DFT results

With DFT-PBE, we obtain for monoclinic Ga4As3Sb (Cm, #8) (in the unit cell of In4As3Sb) a theoretical band gap of 0.00 eV. Measurements on GaAs0.75Sb0.25 (alloy, F-43m) find a band gap of 1.08 eV (film, 300 K, photoemission).
Calculations on hexagonal BeSc2P2Te (P-6m2, #187) with hybrid DFT (HSE06) yield a theoretical band gap of 1.14 eV.
With WC, we obtain for hexagonal ScZn3C2 (P6/mmm, #191) a theoretical band gap of 0.00 eV.
With mBJ, we obtain for Al7GaN4P4 (Pm) a theoretical band gap of 0.44 eV.
Calculations on ilmenite NaBiO3 (R-3) with DFT-PBEsol yield a theoretical band gap of 1.21 eV. Experiment gives it a band gap of 2.62 eV.
Calculations on cubic GeSi7 (P-43m, #215) with PBE0 yield a theoretical band gap of 1.65 eV.
With GW (G0W0@PBEsol), we obtain for wurtzite ZnTe (P63mc, #186) a theoretical band gap of 2.25 eV. When ZnTe (P63mc) is measured, the band gap is 2.3 eV (nanostructure, micro-photoluminescence of single nanowires at room temperature).
Calculations on orthorhombic In2BiBr (Imm2, #44) ((001) biaxial strain, ε = +2.25%) with DFT-PBE yield a theoretical band gap of 0.00 eV.